Calculated properties

| compound | symmetry | case | method | calculated band gap [eV] | lab value |
|---|---|---|---|---|---|
| rhombohedral ordered Cd0.75Hg0.25S0.25Te0.75 | R3m | - | HSE06@PBE | 1.0 | - |
| S | Pm-3m | (11-20) surface, 12.5 Å film | GGA-PBEsol | 0.0 | bulk S (orthorhombic, Fddd): band gap 2.6 eV |
| orthorhombic CoCu3(001) surface | Cmcm | 5.3 Å film | GGA-PBE | 0.0 | - |
| CuPt-ordered InGaSb2 | R3m | (11-20) surface, 4.5 Å film | GGA-PBE | 1.0 | bulk Ga0.5In0.5Sb (alloy, F-43m): band gap 0.43 eV |
| tetragonal InGa2P3(100) surface | I-4m2 | 3.9 Å film | LDA | 1.5 | - |
| ZrO2 | Pca21 | (100) surface, 5.3 Å film | HSE06@PBE | 5.6 | bulk ZrO2 (monoclinic, P21/c): band gap 5.83 eV (direct) |
| orthorhombic In3PAsSb | Imm2 | - | SCAN | 0.0 | - |
| orthorhombic ordered Ba3Si0.5Ge0.5I2 | Fdd2 | - | GGA-PBE | 0.2 | - |
| cassiterite (SnO2) | - | (001) facet, 8.0 Å film | LDA | 0.5 | bulk SnO2 (P42/mnm): band gap 3.6 eV (bulk) |
| monoclinic GaAlO3 | C2/m | - | PBE0@PBE | 6.0 | GaAlO3 (alloy, R-3c): band gap 6.45 eV (film, XPS energy-loss onset) |
| monoclinic ordered PbS0.5Se0.5 | P2/m | - | PBE0@PBE | 1.2 | PbS0.5Se0.5 (alloy, Fm-3m): band gap 0.33 eV (300 K) |
| rhombohedral BiSbSeTe2 | R3m | 2D sheet, 1 layer | HSE06@PBE | 1.4 | - |
| orthorhombic Ga2AlSbAs2(100) surface | Imm2 | 8.3 Å film | GGA-PBE | 0.8 | - |
| orthorhombic ordered Ga0.25Al0.75P0.25Sb0.75 | Amm2 | - | PW91 | 0.2 | - |
| orthorhombic Ga3NAs2(100) surface | Imm2 | 7.6 Å film | GGA-PBE | 1.2 | - |
| CsI | - | film, in (001) orientation,, about 12 Å thick, with K for the outermost Cs | HSE06@PBE | 4.4 | - |